Compound; Symmetry; Case; Method; Volume per atom [Å^3/atom]; lab value
Si2GeSn; P-4m2, tetragonal; -; PBE; 24.8; -
Ge2STe; P4/mmm, tetragonal; -; SevenNet-l3i5 (machine-learned potential); 24.0; -
WMo3N4; C2/m, monoclinic; biaxial ε∥ = -1.2%, (100) plane; PET-MAD-S 1.6 (machine-learned potential); 9.8; -
L10 iron platinum; P4/mmm, tetragonal; biaxial ε∥ = +1%, (001) plane; PBEsol; 13.5; unstrained FePt (P4/mmm): volume = 13.80 Å³/atom (diffraction)
RuCo2NiSi8; C2/m, monoclinic; biaxial ε∥ = +1%, (010) plane; revPBE; 13.9; -
Mg2ZnO3; P-3m1, trigonal; biaxial ε∥ = +2.4%, (0001) plane; PET-OMAD-S+D3(BJ) (machine-learned potential); 9.6; -
Ba4Mg2In2Si3Ge; Fmm2, orthorhombic; +0.5% axial strain in the [001] direction; PBEsol; 29.9; -
γ-Ge3N4; Fd-3m; -; r²SCAN; 9.9; -
CuH2N; I-4; at 2 GPa; r²SCAN; 9.7; -
Ga2InN3; P-3m1; -1% uniaxial strain along [11-20]; PET-OMat-S+D3(BJ) (machine-learned potential); 10.5; -
NiSi2; Fm-3m; -; optB88-vdW; 13.6; volume = 13.17 Å³/atom (diffraction)
HfSnO4; Cmmm; +1.6% biaxial strain in the (010) plane; PBEsol; 12.6; -
YSeH; P-6m2, hexagonal; -1.2% axial strain in the [11-20] direction; r2SCAN+rVV10; 16.4; -
LaCu2InO4; C2/m, monoclinic; biaxial ε∥ = -1%, (001) plane; PBE; 16.2; -
AlBN2; P-4m2; -1% biaxial strain in the (110) plane; PBE; 8.1; -
CdSCl; P2_1/m, monoclinic; -; r2SCAN+D4; 22.2; -